Calculated properties

| formula | symmetry | system | method | remark | result | experiment |
|---|---|---|---|---|---|---|
| orthorhombic MgBe2H6 | No. 21 | - | HSE06 | - | V/N 9.9 Å³/atom | - |
| tetragonal Li2ZnSiO4 (lithium zinc silicate) | No. 121 | - | r2SCAN | - | V/N 10.0 Å³/atom | - |
| tetragonal BaZnSbF | No. 129 | - | PBE | - | enthalpy of formation -1.81 eV atom⁻¹ | - |
| monoclinic PbSbO2I | No. 12 | no spin | vdW-DF-cx | - | V/N 21.5 Å³/atom | - |
| orthorhombic Cd(OH)2 (cadmium hydroxide) | No. 31 | - | r2SCAN+D3 | - | total magnetic moment per atom 0.00 μB/atom | - |
| cubic Mn2MoAl | No. 225 | - | r2SCAN | - | maximum magnetic moment on an individual atom 3.39 Bohr magnetons; saturation magnetization 1.07 T; magnitude of the spin polarization at the Fermi level 15 %; energy of the lowest non-ferromagnetic order relative to the ferromagnetic state 63.2 meV per magnetic atom | - |
| hexagonal ScTaC2 | No. 194 | - | r2SCAN | - | enthalpy of formation -0.68 eV atom⁻¹ | - |
| triclinic LiCoO2 (lithium cobalt oxide) | No. 2 | - | r2SCAN | - | enthalpy of formation -1.66 eV atom⁻¹ | LiCoO2 (R-3m): formation enthalpy -678.1 kJ/mol (powder, 298 K, high-temperature oxide melt drop solution calorimetry) |
| rhombohedral Ba3Ge15Si8 | No. 161 | - | r2SCAN | - | total magnetic moment per atom 0.00 μB/atom | - |
| orthorhombic Li2Os3B2 | No. 55 | - | PBE | - | total magnetic moment per atom 0.00 μB/atom | - |
| orthorhombic tin selenide | No. 62 | - | HSE06 | - | calculated minimum direct energy gap 0.93 eV | smallest direct gap 1.07 eV (orthorhombic (GeS-type, Pnma), single crystal, 20 K, photoreflectance) |
| Sr3Ge2As4 | C2/c | - | r2SCAN+rVV10 | the crystal is unstable | −ΔE_rxn for O2 uptake 7.10 eV per molecule | - |
| AgBiS2 | P63/mmc | - | r2SCAN+D4 | - | total magnetic moment per atom 0.00 μB/atom | - |
| cubic ordered Cs0.5Rb0.5MoF3 | No. 216 | - | r2SCAN+U | - | enthalpy of formation -2.49 eV atom⁻¹ | - |
| orthorhombic Cs2CrAs2 | No. 72 | - | r2SCAN+rVV10 | the magnetic order is undecided | total magnetic moment per atom 0.40 μB/atom | - |
| hexagonal YbAuGe | No. 194 | - | r2SCAN | - | calculated electronic band gap 0.00 eV | - |
| orthorhombic CdPd2F6 | No. 31 | - | r2SCAN | - | maximum magnetic moment on an individual atom 1.32 Bohr magnetons; saturation magnetization 0.00 T; energy of the lowest non-ferromagnetic order relative to the ferromagnetic state -141.6 meV per magnetic atom | - |
| KVO3 | Cmcm | - | r2SCAN+U | - | total magnetic moment per atom 0.00 μB/atom | - |
| hexagonal ZrMnSn | No. 189 | - | r2SCAN | - | total magnetic moment per atom 0.97 μB/atom | - |
| monoclinic Fe3CoP8 | No. 10 | - | r2SCAN | - | enthalpy of formation -0.44 eV atom⁻¹ | - |
| rhombohedral VSiF6 | No. 148 | - | r2SCAN+U | the magnetic order is undecided | energy of the lowest non-ferromagnetic order relative to the ferromagnetic state 0.0 meV per magnetic atom | - |
| rhombohedral Mg3Tc2H15 | No. 146 | - | r2SCAN | - | maximum magnetic moment on an individual atom 0.44 Bohr magnetons; saturation magnetization 0.00 T; energy of the lowest non-ferromagnetic order relative to the ferromagnetic state -1 meV per magnetic atom | - |
| monoclinic GdBO3 (gadolinium borate) | No. 4 | - | a learned potential, harmonic, on a structure that the potential relaxed and DFT didn't | - | minimum optical mode frequency at Γ from a machine-learning force field (MLFF, imaginary modes negative) 78 cm-1; ω_max(Γ) (MLIP, no LO-TO splitting) 1322 cm-1; minimum phonon frequency over cell-doubling q-points with a machine-learned interatomic potential (negative values denote imaginary frequencies) -37 cm-1; most negative phonon frequency (MLIP, 0 if no imaginary modes) -37 cm-1; phonon ω_max (MLIP) 1375 cm-1 | - |
| palmierite-type Ba3Nb2O8 | R-3m | compare: mixture | RPBE | - | volume calculated with the RPBE functional 18.71 Å³/atom; ΔE_f (RPBE) -2.794 eV atom⁻¹ | volume 17.29 Å³/atom (diffraction) |